First-principles data

Crystal & Symmetry & System & Method & Remark & Result & experiment \\
\hline
ordered GaP$_{0.5}$As$_{0.5}$ & P$\bar{4}$m2 & on the lattice of In2PAs & GGA-PBE & - & bulk modulus 18 GPa & - \\
GaInNSb & P3m1 & +1% biaxial strain in the (0001) plane, other dimensions held & r²SCAN & - & calculated band gap 0.00 eV & - \\
ordered PbGe$_{0.5}$Sn$_{0.5}$ & Pmm2 & - & rSCAN & doubtful: it includes the strain energy of another functional's geometry & energy of formation 0.17 eV/atom & - \\
C$_2$HfMo & P4/mmm & - & PBE+SOC & - & calculated band gap 0.00 eV & - \\
MgO$_3$Ti & C2/m & +4.5% biaxial strain in the (001) plane & HSE & - & calculated band gap 4.58 eV & unstrained MgO3Ti (R-3): band gap = 3.7 eV (298 K) \\
C$_6$Si$_5$Sn & P3m1 & -2.4% biaxial strain in the (0001) plane & HSE06@PBE & - & calculated smallest direct gap 3.075 eV & - \\
AlInN$_3$Y & P2$_1$ & - & r²SCAN & - & hole mass (harmonic mean over directions) 1.892 m_e & - \\
BiNbO$_6$Pb$_2$ & Pmm2 & - & r²SCAN & doubtful: it includes the strain energy of another functional's geometry & energy of formation -1.78 eV/atom & - \\
GeHfO$_7$Sc$_2$ & Cm & at 5 GPa & GGA-PBE & - & volume 11.4 Å³/atom & - \\
Ge & C2/m & at 1.5 GPa & DFT-LDA & - & density of states within about 0.4 eV of the Fermi level 0.412 states/eV per atom; enthalpy relative to the diamond structure 250.1 meV/atom & - \\
Ce2TeS & P4/mmm & -1% biaxial strain in the (100) plane & GGA-PBEsol & - & mean Fermi velocity 1.029 10⁵ m/s; largest spin moment on one atom 0.644 μB; energy relative to the unstrained cell 2.155 meV/atom; mean in-plane stress, positive in tension -1.360 GPa & - \\
MoRu & Pm$\bar{3}$m & - & r²SCAN & doubtful & net moment 0.61 μB/atom & - \\
ClPSnSr & R3m & - & PET-OMat-S (machine-learned potential) & doubtful: it relaxed to a cell whose proportions differ from the given one's by over 8% & shear modulus (Hill average) 15.95 GPa; Young's modulus (Hill average) 38.47 GPa; elastic constant C11 53.71 GPa; elastic constant C12 15.13 GPa; elastic constant C13 9.45 GPa; elastic constant C33 30.18 GPa & - \\
elpasolite Br$_6$Cs$_2$NaY & - & - & GGA-PBEsol & - & mean electronic relative permittivity 3.179; long-wavelength refractive index (mean over directions) 1.783; birefringence (extraordinary less ordinary index) 0.000 & - \\
ordered Cd$_{0.5}$Hg$_{0.5}$S$_{0.5}$Te$_{0.5}$ & P3m1 & - & GGA-PBEsol & - & lowest optical phonon at the zone centre (negative if imaginary) 21.85 cm⁻¹ & - \\
BeF$_4$Sr & Pmmn & - & rev-vdW-DF2 & - & mean electron mass 0.57 m_e & - \\
HfPtS$_4$ & P2/m & +0.75% biaxial strain in the (100) plane & GW (G0W0@PBE) & - & calculated smallest direct gap 1.570 eV & - \\
CaO$_4$V$_2$ & Pnma & - & PBE+U & - & volume 11.1 Å³/atom & volume = 10.54 Å³/atom (diffraction) \\
GeIr$_3$PdSi & Pmma & - & MACE-MPA-0 (machine-learned potential) & - & bulk modulus 241 GPa & - \\
O$_5$SnW & Pm & +3.6% uniaxial strain along [001], other dimensions held & r²SCAN & - & hole mass (harmonic mean over directions) 2.132 m_e & - \\
CrN$_2$Ta & P4/mmm & spins alternating (100) planes & WC & - & net moment 0.00 μB/atom & - \\
defect chalcopyrite In$_2$Se$_4$Zn & - & - & MACE-MPA-0 (machine-learned potential) & - & energy relative to the Aem2 structure -9.120 meV/atom & - \\
Co$_3$Ni$_3$Pt & R3m & -1% uniaxial strain along [0001] & PET-OMat-S (machine-learned potential) & - & volume 11.7 Å³/atom & - \\
Sr2ZrSnO6 & Pmm2 & - & rigid-ion Morse (force field) & doubtful & volume 14.0 Å³/atom & - \\